When the (110) surface of SrCaTe2 [P4/mmm] (9.7 Å film) is calculated with r2SCAN meta-GGA, the E_vac − E_CBM is 2.48 eV.

We ran GGA-PBEsol on the (001) surface of YNbO4 [P2/c] (10.5 Å film) and found that its E_vac − E_CBM is 3.73 eV.

We ran revPBE on an ultrathin sheet of GaInAl4Te3Se3 and found that its E_vac − E_CBM is 3.25 eV.

We ran r2SCAN meta-GGA on Pb5S3SeTe(11-20) [R3m] (8.6 Å thick) and found that its E_vac − E_CBM is 3.36 eV.

When SnSiO4(100) [P-421m] (6.8 Å thick) is calculated with HSE06@PBE, the E_vac − E_CBM is 5.35 eV.

We ran GGA-PBE on NaNO2(110) [Imm2] (15.2 Å thick) and found that its E_vac − E_CBM is 3.38 eV.

When AlInN2(11-20) [P3m1] (9.9 Å thick) is calculated with HSE06@PBE, the E_vac − E_CBM is 4.00 eV.

We ran vdW-DF2 on CaKCO3F(11-20) [P-6m2] (5.2 Å thick) and found that its E_vac − E_CBM is 1.87 eV.

When LiBGeO4(100) [I-4] (11.3 Å thick) is calculated with GGA-PBEsol, the E_vac − E_CBM is 3.69 eV.

We ran r2SCAN meta-GGA on chalcopyrite InAgS2(110) [I-42d] (6.3 Å thick) and found that its E_vac − E_CBM is 4.18 eV.

As measured, Si3N4 (amorphous) has an electron affinity of 2 eV. We ran GGA-PBEsol on the (0001) surface of β-Si3N4 [P63/m] (7.3 Å film) and found that its E_vac − E_CBM is 3.98 eV.

When an ultrathin sheet of WSTe [P-3m1] (layer count 1) is calculated with DFT-LDA (remark: doubtful), the E_vac − E_CBM is 4.70 eV.

When the (100) surface of Ga2O3 (C2/m) is measured, the electron affinity is 4 eV (single crystal, (100) face, photoemission spectroscopy). When β-Ga2O3(100) (18.2 Å thick) is calculated with rSCAN, the E_vac − E_CBM is 4.92 eV.

When SnF2(001) [P41212] (15.0 Å thick) is calculated with PBE0@PBE, the E_vac − E_CBM is 2.17 eV.

We ran GGA-PBEsol on AlGaInAs3(100) [Imm2] (8.2 Å thick) and found that its E_vac − E_CBM is 4.11 eV.

We ran r2SCAN+D3(BJ) on a sheet of BiSbSeTe2 [C2/m] (1 layer) and found that its E_vac − E_CBM is 4.36 eV.